Calculations on Tl2NiInF6 (Fm-3m, #225) with r2SCAN+U yield a magnitude of the Ni spin magnetic moment with spin-orbit coupling of 1.67 μB, a magnitude of the In spin magnetic moment with spin-orbit coupling of 0.16 μB and a total spin magnetic moment with spin-orbit coupling of 1.00 μB per formula unit.
Calculations on C12H12N10O10S2Zn (P-1, #2) with r2SCAN+rVV10 yield an electron effective mass mn* (density of states) of 5.9 m₀, a conduction band effective density of states Nc at 300 K of 3.6e+20 per cm³, a CB1–CB2 separation of 0.05 eV, an effective hole mass for density of states calculations of 25 m₀, an effective density of states at the valence band edge at 300 K of 3.2e+21 per cm³ and an energy separation ΔE to the next valence band of 0.03 eV.
With r2SCAN, we obtain for TaPdAl2 (P4/mmm, #123) a wavelength of the reflectance dip of 480 nm and a dip reflectivity R_dip of 50 %.
With r2SCAN+rVV10, we obtain for Tl3BiPo (P21/m) an average Bader charge of Tl of 0.24 e, an average Bader charge of Bi of -0.16 e and an average Bader charge of Po of -0.57 e.
Calculations on Y2ScRhAl3Ge2 (Amm2, #38) with r2SCAN yield a DOS at EF of 0.28 per eV per atom.
Calculations on TaPd6Cu (P4/mmm, #123) with r2SCAN yield an average interband ε₂ between 800 and 2500 nm of 24.
Calculations on K2BO3 (P63/mmc) with HSE06 yield a calculated minimum vertical gap between the valence and conduction bands of 2.13 eV.
With r2SCAN+rVV10, we obtain for B2O3 (C2/m) a 2p-projected electron count per B site in the occupied bands of 1.1, a DOS-weighted average of E − E_VBM over occupied B 2p states of -6.24 eV, a 2p-projected electron count per O site in the occupied bands of 4.9 and a DOS-weighted average of E − E_VBM over occupied O 2p states of -4.41 eV.
With r2SCAN, we obtain for La4AuIn3 (P4/mmm, #123) a total spin magnetic moment with spin-orbit coupling of 0.00 μB per formula unit.
In experiments on Pb2MoO5 (C2/m), the band gap is 4.25 eV (single crystal, optical absorption edge). Calculations on lanarkite-type lead oxymolybdate with r2SCAN + SOC yield an Eg (r2SCAN+SOC) of 3.06 eV.
With r2SCAN+U, we obtain for CuFe(PO4)2 (P2_1/m, #11) a net spin moment of 0.0 μB/atom.
Calculations on NbMoRu (P4/nmm, #129) with r2SCAN yield a volume-normalized absorption cross section of a small nanosphere in water (400–700 nm) of 7.8 μm²/μm³ and a volume-normalized absorption cross section of a small nanosphere in water (700–1350 nm) of 2.6 μm²/μm³.